F12HIr2Na5 in P-1, no. 2 by r2SCAN -> average volume per atom 12.9 Å^3/atom
GaLa2MnO6 in C2/m, no. 12 by r2SCAN -> average volume per atom 12.0 Å^3/atom
BiGaO3 in Cm, no. 8 by r2SCAN, of the electrons alone -> index of refraction (n) 2.252, birefringence δ 0.212
Cs2TaSbO2 in Cmc21, temperature: 300 by Boltzmann equation in PET-MAD, on a structure that the potential relaxed and DFT didn't -> relative coherence contribution to the lattice thermal conductivity at 300 K (BTE, machine-learned potential) 17 %, MLIP-BTE ratio of four-phonon to total scattering for heat-conducting modes at T = 300 K 27 %, MFP below which phonons contribute 50% of κ_lat at 300 K (ML potential, BTE) 7.7 nm
Ru3TaV4 in Im-3m, no. 229 by r2SCAN+rVV10 -> average volume per atom 13.7 Å^3/atom
Ga2P4Zn in C2221, no. 20 by HSE06 -> computed E_gap 1.74 eV
Cu2O6SeW2 in Fd-3m, no. 227 by r2SCAN -> density 7.92 g/cm³, energy of cohesion 5.54 eV/atom
half-Heusler AsCdLi by r2SCAN -> hot-electron energy loss rate due to polar optical phonons 0.308 eV/ps, hot-electron polar optical phonon emission time 68.0 fs, hot-electron effective mass 0.064 m0, hot-hole energy loss rate via polar optical phonon emission 0.783 eV/ps, polar LO-phonon emission time τem of hot holes 26.8 fs, m* of hot holes 0.453 m0
AsAuNa2 in Cmcm, no. 63, gap: G0W0, wavelength: 589, thickness: 100 by G0W0@r2SCAN -> computed target G0W0 bandgap for the scissors-shifted spectrum 1.02 eV
langasite-type Ba3Ga2Ge4O14 by r2SCAN -> density 5.50 g/cm³, energy above the convex hull of competing phases 14 meV per atom, energy of cohesion 5.24 eV/atom
RaS3V in P63/mmc, no. 194 by r2SCAN -> maximum local magnetic moment 1.13 μB, saturation magnetization 0.10 T, magnitude of the spin polarization at the Fermi level 97 %, energetic preference for ferromagnetism over the lowest-lying alternative ordering 7 meV per magnetic atom
Ca2Pt2Sb in C2/c, no. 15 by r2SCAN -> average volume per atom 22.3 Å^3/atom
scheelite-type silver(I) perrhenate by r2SCAN+rVV10 -> magnetization M 0.00 μB/atom
caesium metaphosphate in P21/c, no. 14 by HSE06 -> clamped-ion dielectric permittivity ε(∞) 2.32, frequency of the lowest Γ-point optical mode 38 1/cm, highest Γ-point phonon frequency including LO–TO splitting 1328 1/cm
Br3Cu2Rb in Cmcm, no. 63 by r2SCAN+rVV10 -> frequency of the lowest-lying optical mode 10 1/cm, highest Γ-point phonon frequency including LO–TO splitting 223 1/cm, vibrational frequency of copper moving in phase with its own copies 112 1/cm
BaLuBiS4 in Pnma by PBEsol -> density 6.13 g/cm³
In4MoNbS4 in Pm, no. 6 by rev-vdW-DF2 -> average volume per atom 21.9 Å^3/atom
B6Co6LaNi6 in R-3m, no. 166 by a learned potential, quasi-harmonic to first order, on a structure that the potential relaxed and DFT didn't -> orientationally averaged coefficient of linear thermal expansion α at 300 K from a machine-learned interatomic potential 8.0 ppm/°C, average coefficient of linear thermal expansion between 300 and 1000 K from a machine-learned interatomic potential 9.3 ppm/°C, average Grüneisen parameter at 300 K from a machine-learning potential 1.47, αV KT (300 K, ML potential) 4.94 MPa/K, αa(300 K) from a machine-learned interatomic potential 8.5 ppm/°C, b-axis CTE at 300 K (ML potential) 8.5 ppm/°C
K2Li4Te5 in Immm, no. 71 by r2SCAN -> heat of formation -0.93 eV/atom
KLaNb4O12 in Pccm, no. 49 by r2SCAN -> average volume per atom 13.8 Å^3/atom
CHgTi3 in Pm-3m, no. 221 by PBEsol -> average volume per atom 14.6 Å^3/atom
RaIF in P4/nmm by r2SCAN+rVV10 -> density 6.75 g/cm³, energy above the convex hull of competing phases -75 meV per atom, energy of cohesion 4.51 eV/atom
Zn(NH3)CN2 in P21/c, no. 14 by r2SCAN+rVV10 -> density 2.50 g/cm³, energy above the convex hull of competing phases 10 meV per atom, energy of cohesion 4.12 eV/atom
NaPtS2Tl in Cmc21, no. 36 by PBE -> magnetization M 0.00 μB/atom
δ-zinc(II) chloride by rev-vdW-DF2 -> heat of formation -1.28 eV/atom [observed: formation enthalpy -415.1 kJ/mol (at 298 K)]
chalcopyrite silver gallium ditelluride by r2SCAN+rVV10 -> average volume per atom 30.1 Å^3/atom [observed: volume 29.51 Å³/atom (diffraction)]
AgClSb2Se3 in P21/m, no. 11 by an optimally tuned hybrid (PBE-based) -> optimally tuned short-range exact-exchange fraction 20.7 %, spread Ω of the Wannier function used in the optimal tuning 3.91 Å²
AlAs2K2Li in Pmmn, no. 59 by r2SCAN+rVV10 -> average volume per atom 26.5 Å^3/atom
calcium aluminum silicon nitride in Cc, no. 9, wavelength: 1064 by at 1064 nm, r2SCAN carried to HSE06's gap by Miller's rule -> effective nonlinear coefficient d_eff at 1064 nm in the optimum phase-matching direction 0.00 pm/V, squared phase-matched non-linear coefficient over refractive index cubed at 1064 nm 0.00 pm²/V², Kurtz–Perry effective NLO coefficient dKP at a fundamental wavelength of 1064 nm 2.16 pm/V, maximum second-order NLO coefficient d with the second harmonic co-polarized with the 1064 nm pump 3.03 pm/V
AlNaSSe in Pna21, no. 33 by DD-r2SCANH with spin-orbit coupling -> DD-r2SCANH minimum direct gap minus fundamental gap 0.08 eV
GeSbAs in Pnma, gap: own, wavelength: 589, thickness: 500 by r2SCAN -> birefringence at a wavelength of 589 nm 1.035
PaRe2 in Fd-3m, no. 227 by r2SCAN -> density 17.95 g/cm³, energy above the convex hull of competing phases 47 meV per atom, energy of cohesion 7.30 eV/atom, Fermi-level density of states 1.33 per eV per atom